We ran PBE on a (010)-oriented surface of orthorhombic BaF2 (6.2 Å film) and found that its ionization energy is 6.6 eV.
When the (100) surface of YTaO4 [P21] (10.2 Å film) is calculated with PBEsol, the ionization energy is 6.8 eV.
We ran PW91 on a (010)-oriented surface of InGa2P2As [Imm2, orthorhombic] (8.0 Å film) and found that its ionization energy is 4.9 eV.
When a (110)-oriented surface of K2BrI [P4/mmm, tetragonal] (11.9 Å film) is calculated with PBE+rVV10L, the ionization energy is 5.3 eV.
We ran r2SCAN on a nanosheet of Mo2SSe2Te [P21/m, monoclinic] (2 layers) and found that its ionization energy is 5.5 eV.
We ran PW91 on a (001)-oriented surface of MgZr2O5 [Cmcm, orthorhombic] (5.2 Å film) and found that its ionization energy is 5.5 eV.
When a nanosheet of BN [P-6m2, hexagonal] (3 layers) is calculated with r²SCAN+rVV10, the ionization energy is 6.0 eV.
When a (111)-oriented surface of Si (9.4 Å film, hydrogen-capped) is calculated with WC, the ionization energy is 4.7 eV.
We ran rev-vdW-DF2 on a nanosheet of WSSe [Imm2, orthorhombic] (1 layer) and found that its ionization energy is 5.4 eV.
We ran PBE on a (010)-oriented surface of arsenopyrite FeAsS (14.0 Å film) (remark: doubtful) and found that its ionization energy is 4.7 eV.
When a nanosheet of Bi2Sb2S3Te3 is calculated with PBE+D3(BJ), the ionization energy is 5.4 eV.
When a nanosheet of monoclinic InSe (1 layer) is calculated with PBE+D3, the ionization energy is 5.4 eV.
When a nanosheet of 2H-SnS2 [P-3m1, trigonal] (1 layer) is calculated with LDA, the ionization energy is 6.9 eV. Measurements on SnS2 (P-3m1) find an ionisation energy of 6.44 eV (single crystal, 300 K, slight surface contamination, possible band bending, XPS).
We ran rev-vdW-DF2 on a nanosheet of 2H-WS2 (2 layers) and found that its ionization energy is 5.6 eV. In experiments on WS2 (R3m), the ionisation energy is 5.74 eV (film, 1 layer).
When a (010)-oriented surface of β-NaAlO2 (3.5 Å film) is calculated with HSE06@PBE, the ionization energy is 6.7 eV.
When a (010)-oriented surface of β-Ga2Se3 (5.8 Å film) is calculated with PBE, the ionization energy is 5.4 eV.
We ran PBE+D3(BJ) on a nanosheet of 1T-HfS2 (2 layers) and found that its ionization energy is 6.3 eV.
When a (010)-oriented surface of monoclinic Cu2GeS3 [Cc, monoclinic] (5.6 Å film) is calculated with HSEsol, the ionization energy is 6.0 eV.
When a (100)-oriented surface of beta-AlGaO3 (11.8 Å film) is calculated with LDA, the ionization energy is 7.2 eV.
When the (11-20) surface of SiSn [R-3m] (4.2 Å film, hydrogen-capped) is calculated with PW91, the ionization energy is 5.0 eV.
We ran LDA on a (110)-oriented surface of InAs (6.6 Å film) and found that its ionization energy is 5.0 eV. In the lab, it shows an ionisation energy of 5.42 eV ((110) face).
When a (11-20)-oriented surface of BaSrF4 [R-3m, rhombohedral] (6.4 Å film) is calculated with PBE, the ionization energy is 6.1 eV.
We ran HSE06 on a (0001)-oriented surface of rh-In2O3 (9.7 Å film) and found that its ionization energy is 7.5 eV. Measurements on In2O3 (Ia-3) find an ionisation energy of 8.15 eV.
When the (100) surface of HfGeO4 [I-4m2] (3.9 Å film) is calculated with PBE, the ionization energy is 7.8 eV.